crystal, symmetry, system, theory, calculated bandgap [eV], lab value
NaMn2FeO4, Pmn21, -, r2SCAN+U, 1.49, -
silver copper gallium selenide AgCuGa2Se4, I-4, -, HSE06 hybrid DFT, 1.31, -
Na4WO5, P-1, -, HSE06 hybrid DFT, 4.99, -
Zr2MoN3, P-62m, -, r2SCAN meta-GGA, 0.00, -
SiSe, C2/m, -, r2SCAN+rVV10, 0.00, -
strontium yttrium silicide Sr3Y2Si3, Pc, -, r2SCAN meta-GGA, 0.00, -
copper hafnium oxide Cu2HfO5, P21/m, -, r2SCAN meta-GGA, 0.17, -
potassium manganese chromium oxide K3MnCrO8, R3m, -, HSE06 hybrid DFT, 2.00, -
barium aluminum sulfide BaAl2S4, I422, -, r2SCAN meta-GGA, 4.21, "BaAl2S4 (cubic, Pa-3): band gap 4.1 eV"
Ca3Mn2Si4O14, C2/c, -, r2SCAN+U, 2.24, -
ilmenite-type AgSbO3, -, -, HSE06 hybrid DFT, 1.82, "band gap 2.5 eV (ilmenite, ceramic, 300 K, spectroscopic ellipsometry)"
Hf4GaSb3, R3, -, HSE06 hybrid DFT, 0.00, -
AuSiNS, P21, -, r2SCAN+rVV10, 1.65, -
thallium molybdenum oxide Tl2MoO6, P-1, -, r2SCAN meta-GGA, 1.73, -
manganese scandium nitride MnScN2, P4/mmm, -, r2SCAN meta-GGA, 0.00, -
ordered Ga0.75Al1.25O3, P-1, -, r2SCANh, 6.27, -
CaF2, P6/mmm, -, an optimally tuned hybrid, 11.13, "CaF2 (fluorite, Fm-3m): band gap 12.2 eV (low temperature)"
lanthanum tin fluoride LaSnF5, P21/m, no spin, r2SCAN+rVV10, 4.46, -
ordered W0.5Mo0.5S4, P1, -, r2SCAN+D4, 1.69, -
strontium manganese nitride SrMn2N2, I4/mmm, -, HSE06 hybrid DFT, 1.60, -
Pb5Ti6SnO18, P4mm, -, HSE06 hybrid DFT, 2.09, -
Si3N4, Pnma, -, HSE06 hybrid DFT, 4.96, Si3N4 (amorphous): band gap 5.0 eV (298 K)
S, C2/c, -, HSE06 hybrid DFT, 2.69, S (Fddd): band gap 2.5 eV
PdTe7O15, P1, -, HSE06+D3, 3.08, -
PtSb2S4, P21/m, -, r2SCAN+rVV10, 0.25, -
strontium lutetium oxide Sr2Lu2O5, P21/m, -, r2SCAN meta-GGA, 3.67, -
GeRuO3, C2/c, -, r2SCAN meta-GGA, 0.00, -
MnAlZr2O5N, P31m, -, r2SCAN+U, 0.79, -
cesium oxide Cs2O, P42/mnm, -, HSE06 hybrid DFT, 1.09, "Cs2O (R-3m): band gap 2.1 eV (n-type, approximate)"
calcium selenide CaSe, P63/mmc, -, HSE06 hybrid DFT, 3.20, "CaSe (NaCl type, Fm-3m): band gap 3.85 eV (single crystal, 2 K, indirect, X conduction band to Γ valence band)"
calcium yttrium phosphide Ca2YP, P4/nmm, -, r2SCAN meta-GGA, 0.00, -
strontium mercury niobium oxide SrHgNb2O7, Imma, -, HSE06 hybrid DFT, 3.44, -